DFT results

crystal	space group	functional	remark	result	observed
ZnAl2O4	R-3	r2SCAN0	-	calculated min. direct gap 6.59 eV; density 3.65 g/cm3; energy relative to the most stable decomposition products 74 meV per atom	ZnAl2O4 (gahnite, spinel, Fd-3m): density = 4.6083 g/cm³ (299 K, X-ray diffraction)
Tl2BeGeTe4	I-42m, No. 121	r2SCAN meta-GGA	-	ε∞ (r2SCAN) 12.20	-
Ca4GeN4	C2/c, No. 15	r2SCAN meta-GGA	-	ε∞ (r2SCAN) 5.38	-
ordered Mg0.75Cd0.25S	P-43m, No. 215	HSE06 hybrid DFT	-	calculated energy band gap 3.8 eV	-
ordered In0.5Ga0.5N	I-42d, No. 122	G0W0 with the Wannier-Mott model (from r2SCAN)	with the binding by the Wannier-Mott model	calculated optical gap E_opt from G_0W_0 plus the Bethe-Salpeter equation 1.47 eV; lowest direct exciton energy (G0W0+BSE) 1.47 eV	In0.5Ga0.5N (alloy, wurtzite, P63mc): band gap = 1.75 eV (film, 295 K, optical absorption)
Sr4ZnIr3O12	P-1	r2SCAN meta-GGA	-	net magnetization 0.2 Bohr magnetons per atom	-
Mo3Al2GeSi3	C2	r2SCAN+rVV10, from the optical spectrum	-	free-carrier plasma energy 2.70 eV	-
telluronevskite (Bi3TeSe2)	-	HSE06 hybrid DFT	-	E_form -0.3 eV per atom	-
ScGaO3	P-3c1	PBE0	-	calculated energy band gap 5.5 eV	-
RbBaMnO4	Pnma, No. 62	r2SCAN+U	-	modulus of elasticity in shear 25 GPa; Young's modulus E 64 GPa	-
Hf3CAs	Cmcm	phonons alone in r2SCAN, at 300 K	-	electronic mean free path ℓ at T = 300 K calculated with r²SCAN 6.7 nm	-
CaMg4Sn2	P42/mnm, No. 136	r2SCAN meta-GGA	-	net magnetization 0.0 Bohr magnetons per atom	-